Ni2(SeO3)F2 [Pnma, #62]
functional: r2SCAN+U
volume: 12 Å³/atom

C13H12AgN3S2 [P-1]
functional: r2SCAN+rVV10
volume: 11 Å³/atom

Ca2ZnSi [P21/m, #11]
functional: r2SCAN
volume: 25 Å³/atom

U4C2N [R-3m]
functional: r2SCAN
volume: 16 Å³/atom

HgPoCl [C2/m, #12]
functional: r2SCAN+rVV10
volume: 33 Å³/atom

LiTlCuF6 [C2/c, #15]
functional: r2SCAN+U
volume: 12 Å³/atom

CsCrTe2O8 [P-3, #147]
functional: r2SCAN
volume: 18 Å³/atom

La2PtAs2 [P63/mmc, #194]
functional: r2SCAN+rVV10
volume: 25 Å³/atom

Ti4Ta2C3Sb3 [C2/c, #15]
functional: r2SCAN
volume: 15 Å³/atom

ScRhCl6 [C2]
functional: r2SCAN+rVV10
volume: 23 Å³/atom

C6H4KN3O3S [P212121, #19]
functional: r2SCAN+rVV10
volume: 11 Å³/atom
expt.: volume = 11.60 Å³/atom (193 K, diffraction)

TiPt3Al [C2/c]
functional: r2SCAN
volume: 15 Å³/atom